Computed values

With HSE12s, we obtain for CoPd2 in C2/m (ferromagnetic (010) sheets with alternating magnetization) a computed energy gap of 0.00 eV.
Calculations on RuSn3Sr in I4mm with optB88-vdW yield a computed energy gap of 0.00 eV.
Calculations on BiCa2O6Zr in P21/c with DFT-r2SCAN yield a computed energy gap of 0.00 eV.
With HSE06+D3, we obtain for Ga2O2ClBr in Pmm2 a computed energy gap of 3.99 eV.
Calculations on CsSe2Ti in C2/c with DFT-PBEsol yield a computed energy gap of 0.26 eV.
Calculations on PtCoO2 in R-3m with rSCAN yield a computed energy gap of 0.00 eV. In the lab, PtCoO2 (R-3m) shows a band gap of 0 eV (delafossite 3R, metallic, no gap).
Calculations on S2Sn in R-3m with rev-vdW-DF2 yield a computed energy gap of 1.14 eV. As measured, S2Sn (hexagonal, P-3m1) has a band gap of 2.22 eV (300 K).
With DFT-HSE06, we obtain for Ba4BrGeITe in Imma (ordering with Imma symmetry, 50% of pairs unlike) a computed energy gap of 0.46 eV.
Calculations on Au4Co3IrTe8 in R-3m with DFT-HSE06 (remark: doubtful) yield a computed energy gap of 0.22 eV.
With DFT-HSE06, we obtain for ScIn2Al2Sb5 in R3m a computed energy gap of 0.85 eV.
With optB88-vdW, we obtain for Pt4Se8TaTe2 in P3m1 a computed energy gap of 0.00 eV.
Calculations on Bi12ZrO20 in I23 with DFT-HSE06 yield a computed energy gap of 3.48 eV.